Calculated properties

K$_{7}$AsS$_{2}$ in #63, (131) surface
functional: HSE06, as a correction to r²SCAN+rVV10
ionisation energy by HSE06: 2.02 eV
electron affinity by HSE06 at the most stable face: 0.51 eV

WS2 in R3m, (0001) surface
functional: HSE06, as a correction to r²SCAN+rVV10
ionisation energy by HSE06: 5.20 eV
electron affinity by HSE06 at the most stable face: 3.88 eV
lab value: WS2 (R3m): ionisation energy = 5.74 eV (film, 1 layer)

ilmenite-type NiMnO$_{3}$ in #148, (0001) surface
functional: HSE06, as a correction to r²SCAN+rVV10
ionisation energy by HSE06: 6.24 eV
electron affinity by HSE06 at the most stable face: 2.97 eV

Mg3CdTe4 in I-42m, (110) surface, against: water
functional: HSE06, as a correction to r²SCAN+rVV10
ionisation energy by HSE06: 6.23 eV
electron affinity by HSE06: 3.23 eV

LiBiO3 in R-3, (0001) surface
functional: HSE06, as a correction to r²SCAN+rVV10
ionisation energy by HSE06: 8.18 eV
electron affinity by HSE06 at the most stable face: 5.51 eV

Cs$_{2}$S in #194, (0001) surface
functional: HSE06, as a correction to r²SCAN+rVV10
ionisation energy by HSE06: 2.13 eV
electron affinity by HSE06 at the most stable face: -0.88 eV

CuAlSeS in #24, (011) surface, against: water
functional: HSE06, as a correction to r²SCAN+rVV10
remark: from the mean of two faces 0.5 eV apart
ionisation energy by HSE06: 6.17 eV
electron affinity by HSE06: 3.51 eV

ordered Cd$_{0.75}$Zn$_{0.25}$Te in #121, (110) surface
functional: HSE06, as a correction to r²SCAN+rVV10
ionisation energy by HSE06: 5.69 eV
electron affinity by HSE06 at the most stable face: 3.86 eV

Ca$_{2}$MgWO$_{6}$ in #14, (010) surface, against: GaN
functional: HSE06, as a correction to r²SCAN
remark: about 1.7 eV less on a face of like energy
ionisation energy by HSE06: 8.06 eV
electron affinity by HSE06: 3.11 eV

TlBi$_{5}$B$_{10}$O$_{24}$ in #7, (010) surface
functional: HSE06, as a correction to r²SCAN+rVV10
ionisation energy by HSE06: 8.89 eV

Bi(SO$_{3}$)F in #11, (100) surface
functional: HSE06, as a correction to r²SCAN+rVV10
ionisation energy by HSE06: 7.17 eV
electron affinity by HSE06 at the most stable face: 2.29 eV

CsInBr$_{3}$ in #14, (010) surface, against: TiO2
functional: HSE06, as a correction to r²SCAN+rVV10
remark: about 0.8 eV less on a face of like energy
ionisation energy by HSE06: 5.57 eV
electron affinity by HSE06: 4.13 eV

CuAlTe2 in Pmc21, (010) surface
functional: HSE06, as a correction to r²SCAN+rVV10
ionisation energy by HSE06: 5.06 eV
electron affinity by HSE06 at the most stable face: 3.32 eV

Bi$_{2}$Zr$_{5}$O$_{13}$ in #14, (010) surface
functional: HSE06, as a correction to r²SCAN
ionisation energy by HSE06: 6.11 eV
electron affinity by HSE06: 2.52 eV

Ge(SeO$_{4}$)$_{2}$ in #147, (0001) surface
functional: HSE06, as a correction to r²SCAN+rVV10
ionisation energy by HSE06: 10.43 eV
electron affinity by HSE06 at the most stable face: 6.31 eV

KInS$_{2}$ in #15, (110) surface, against: water
functional: HSE06, as a correction to r²SCAN+rVV10
remark: a learned potential puts a cut that couldn't be used 0.09 J/m² lower
ionisation energy by HSE06: 6.22 eV
electron affinity by HSE06: 2.90 eV